Pb3Sn3Se2Te4 in #12 ((010) plane strained biaxially by -3%) was studied in r2SCAN, where its cell length a equals 19.02 angstrom, its lattice constant b equals 4.558 angstrom, its c equals 8.740 angstrom, its theoretical density equals 7.432 g/cm³, its avg. NN distance r_NN equals 3.046 angstrom and its minimum first-shell distance around Se equals 2.978 angstrom.
Within r2SCAN, Li2YO6I in R-3 (at 4 GPa) is found to have a cell length a of 5.080 angstrom, a c of 15.01 angstrom, a theoretical density of 4.836 g/cm³, an avg. NN distance r_NN of 1.917 angstrom, a minimum first-shell distance around Li of 1.926 angstrom and a distance from lithium to the furthest atom in its first coordination sphere of 1.926 angstrom.
IrPdCuGa in #216 was studied in r2SCAN, where its cell length a equals 5.994 angstrom, its theoretical density equals 13.32 g/cm³, its avg. NN distance r_NN equals 2.595 angstrom, its minimum first-shell distance around Cu equals 2.595 angstrom and its distance from copper to the furthest atom in its first coordination sphere equals 2.595 angstrom.
AlN in #216 was studied in r2SCAN, where its cell length a equals 4.367 angstrom, its theoretical density equals 3.269 g/cm³, its avg. NN distance r_NN equals 1.891 angstrom, its minimum first-shell distance around Al equals 1.891 angstrom and its distance from aluminum to the furthest atom in its first coordination sphere equals 1.891 angstrom. Measurements on it find a = 4.38 Å (zincblende, metastable polytype). Measurements on AlN (wurtzite, P63mc) find a density of 3.3 g/cm³ (298 K).
Within r2SCAN, Os3As2 in P-3m1 is found to have a cell length a of 4.014 angstrom, a c of 5.553 angstrom, a theoretical density of 15.44 g/cm³, an avg. NN distance r_NN of 2.446 angstrom, a minimum first-shell distance around As of 2.401 angstrom and a distance from arsenic to the furthest atom in its first coordination sphere of 2.626 angstrom.
Within HSE06, Mg2Zn3S3Te2 in R3m (-1% uniaxial strain along [1-100]) is found to have a cell length a of 4.100 angstrom, a c of 50.24 angstrom, a theoretical density of 4.032 g/cm³, an avg. NN distance r_NN of 2.441 angstrom, a minimum first-shell distance around Mg of 2.469 angstrom and a distance from magnesium to the furthest atom in its first coordination sphere of 2.475 angstrom.
K2HgSnSe4 in #121 (P = 2 GPa) was studied in r2SCAN, where its cell length a equals 7.892 angstrom, its c equals 6.934 angstrom, its theoretical density equals 5.486 g/cm³, its avg. NN distance r_NN equals 2.760 angstrom, its minimum first-shell distance around Se equals 2.545 angstrom and its distance from selenium to the furthest atom in its first coordination sphere equals 2.711 angstrom. Experiment gives K2HgSnSe4 (tetragonal) at ambient pressure a density of 5.237 g/cm³ (203 K, X-ray density). Experiment gives K2HgSnSe4 (I-42m) at ambient pressure a = 8.068, c = 6.95 Å (diffraction).
Within r2SCAN, Zr3Ti2NbN6 in #156 is found to have a cell length a of 3.143 angstrom, a c of 15.39 angstrom, a theoretical density of 6.887 g/cm³ and an avg. NN distance r_NN of 2.204 angstrom.
D022 VPd3 was studied in r2SCAN, where its cell length a equals 3.856 angstrom, its c equals 7.785 angstrom, its theoretical density equals 10.62 g/cm³, its avg. NN distance r_NN equals 2.726 angstrom, its minimum first-shell distance around V equals 2.726 angstrom and its distance from vanadium to the furthest atom in its first coordination sphere equals 2.739 angstrom. As measured, VPd3 (I4/mmm) has a = 3.847, c = 7.753 Å (D022).
ordered Mg0.25Hg0.25Zn0.5S in #160 ((0001) plane strained biaxially by +2.4%) was studied in HSE06, where its cell length a equals 4.054 angstrom, its c equals 38.38 angstrom, its theoretical density equals 4.413 g/cm³, its avg. NN distance r_NN equals 2.406 angstrom, its minimum first-shell distance around Mg equals 2.455 angstrom and its distance from magnesium to the furthest atom in its first coordination sphere equals 2.463 angstrom.
Mg2AgInSe4 in #121 (P = 4 GPa) was studied in r2SCAN, where its cell length a equals 5.961 angstrom, its c equals 11.41 angstrom, its theoretical density equals 4.809 g/cm³, its avg. NN distance r_NN equals 2.530 angstrom, its minimum first-shell distance around In equals 2.554 angstrom and its distance from indium to the furthest atom in its first coordination sphere equals 2.554 angstrom.
Within PBEsol, Al3As2Sb in #156 is found to have a cell length a of 4.124 angstrom, a c of 10.12 angstrom, a theoretical density of 3.925 g/cm³ and an avg. NN distance r_NN of 2.489 angstrom.
Within HSE06, scheelite-type CaWO4 (-1.5% [001] uniaxial strain) is found to have a cell length a of 5.282 angstrom, a c of 11.23 angstrom, a theoretical density of 6.104 g/cm³, an avg. NN distance r_NN of 1.888 angstrom, a minimum first-shell distance around O of 1.780 angstrom and a distance from oxygen to the furthest atom in its first coordination sphere of 1.780 angstrom. Experiment gives unstrained CaWO4 (scheelite, I41/a) a = 5.243, c = 11.376 Å (single crystal, single-crystal X-ray diffraction) and a density of 6 g/cm³ (specific gravity of mineral).
Within r2SCAN, ordered Mg0.75Hg0.25Te in #215 (P = 4 GPa) is found to have a cell length a of 6.304 angstrom, a theoretical density of 5.196 g/cm³, an avg. NN distance r_NN of 2.721 angstrom, a minimum first-shell distance around Mg of 2.712 angstrom, a distance from magnesium to the furthest atom in its first coordination sphere of 2.712 angstrom and a relative change in volume ΔV/V_0 of -8.290 %.
Within r2SCAN, rock-salt ScSe in #225 is found to have a cell length a of 5.460 angstrom, a theoretical density of 5.056 g/cm³ and an avg. NN distance r_NN of 2.730 angstrom. As measured, it has a = 5.398 Å (NaCl type, 298 K).
CaMgCu in #129 was studied in r2SCAN, where its cell length a equals 4.239 angstrom, its c equals 7.699 angstrom, its theoretical density equals 3.071 g/cm³ and its avg. NN distance r_NN equals 2.882 angstrom.